DFT results

- CdMnTi2O6 in R3: SevenNet-0 (machine-learned potential) incompressibility 148 GPa
- ZrCl, sheet, +1.6% biaxial strain in its plane: LDA (remark: without LO-TO splitting) highest optical phonon frequency at Γ 310 cm-1
- FMgNZn in P-6m2, No. 187, -1% (0001) biaxial strain: PBEsol cell length a 3.475 Å, c-axis lattice parameter 4.484 Å, density 4.345 g/cm^3, average nearest-neighbor distance 2.006 Å, shortest center-to-vertex distance in the Zn coordination polyhedron 2.006 Å, distance from Zn to its farthest first-shell neighbor 2.242 Å
- Ba2BiTaO6 in Amm2: PBE calculated E<sub>gap</sub> 1.09 eV [lab value: Ba2BiTaO6 (R-3): band gap 3.2 eV (film, 40 nm, optical absorption)]
- HfO<sub>7</sub>TiY<sub>2</sub> in Cm, No. 8, -1% (010) biaxial strain: PBE (remark: doubtful) electron band mass 7.01 m_e
- InGaSe2 in R3m: PBE+D3(BJ) (remark: without LO-TO splitting) highest optical phonon frequency at Γ 263 cm-1
- Cl<sub>2</sub>CuLi in P3m1, No. 156: GW (G0W0 from LDA) calculated lowest direct bandgap 3.100 eV
- Pt: PBEsol mean atomic volume 15.0 A^3/atom [lab value: volume 15.08 Å³/atom (diffraction)]
- CrF<sub>2</sub> in P2<sub>1</sub>/c, No. 14: PBEsol+U magnetization M 1.33 μB per atom
- ordered Sn<sub>0.5</sub>Ge<sub>0.5</sub>ScSbS<sub>4</sub> in C222, No. 21, +4.5% (001) biaxial strain: PBEsol E<sub>strain</sub> 24.95 meV per atom, avg. in-plane stress (+ = tension) 3.832 GPa
- AlAu in R-3m, No. 166: SevenNet-0 (machine-learned potential) mean atomic volume 17.5 A^3/atom
- Al<sub>2</sub>B<sub>2</sub>N<sub>3</sub>P in Pm, No. 6: WC (remark: doubtful) electron band mass 0.45 m_e